Computed values

crystal, space group, experiment, method, remark, result
CsTa3O6, R-3, -, HSE06, -, computed minimum direct band gap 1.21 eV
IrEr₂K₃S₆, C2/m, -, HSE06, 4f levels left out, computed minimum direct band gap 2.98 eV; computed SOC-corrected band gap 2.92 eV
InBiS₃, P321, "InBiS3 (Pnma): band gap = 1.3 eV (film, 500 nm, optical absorption)", r2SCAN+rVV10, -, computed minimum direct band gap 1.51 eV
inverse perovskite AuRb₃O, -, -, HSE06, -, computed minimum direct band gap 1.08 eV; computed SOC-corrected band gap 0.94 eV
ZnCu₂La₂SrTe₃Se₃, Cm, -, r2SCAN+rVV10, -, computed minimum direct band gap 1.79 eV
Ca₄LiB₃N₆, Im-3m, -, HSE06, -, computed minimum direct band gap 4.22 eV
GaIn₂Zn₂As₃Te₂, C2, -, r2SCAN+rVV10, -, computed minimum direct band gap 0.81 eV
Y₃TlO₆, Ia-3, -, HSE06, -, computed minimum direct band gap 2.81 eV; crystallographic density D_x 6.34 g/cc; ΔE vs. competing phases 22 meV atom⁻¹
NbHfLaO₆, Pna2₁, -, HSE06, -, computed minimum direct band gap 5.25 eV; computed SOC-corrected band gap 5.23 eV; crystallographic density D_x 7.01 g/cc; ΔE vs. competing phases 18 meV atom⁻¹
Co₃TlO₆, C2/m, -, r2SCAN, -, computed minimum direct band gap 0.45 eV
InGaN2, C2, "In0.5Ga0.5N (alloy, wurtzite, P63mc): band gap = 1.75 eV (film, 295 K, optical absorption)", HSE06, -, computed minimum direct band gap 1.16 eV; computed SOC-corrected band gap 1.15 eV
Ag₃AsS₃, R3c, smallest direct gap = 2.17 eV (optical absorption), HSE06, -, computed minimum direct band gap 2.44 eV
NiCs₂Te₂S, P-1, -, HSE06, -, computed minimum direct band gap 1.61 eV; computed SOC-corrected band gap 1.61 eV
NiTiB₂O₆, R-3, -, r2SCANh, -, computed minimum direct band gap 3.69 eV; crystallographic density D_x 4.20 g/cc; ΔE vs. competing phases 1 meV atom⁻¹
rock-salt BaTe, Fm-3m, -, HSE06, -, computed minimum direct band gap 2.71 eV; computed SOC-corrected band gap 2.01 eV
Cs12(HF)(SH)6(SeH)4Te, Pm, -, HSE06, -, computed minimum direct band gap 3.38 eV; computed SOC-corrected band gap 3.24 eV